NH4TcO4 (I41/a): calculated and measured properties

### Density
| source | value | notes |
|---|---|---|
| experiment | 2.73 g/cm³ | - |
| r²SCAN+rVV10 | 2.85 g/cm³ | calculated |

### Volume
| source | value | notes |
|---|---|---|
| experiment | 11.05 Å³/atom | diffraction |
| r²SCAN+rVV10 | 10.49 Å³/atom | calculated |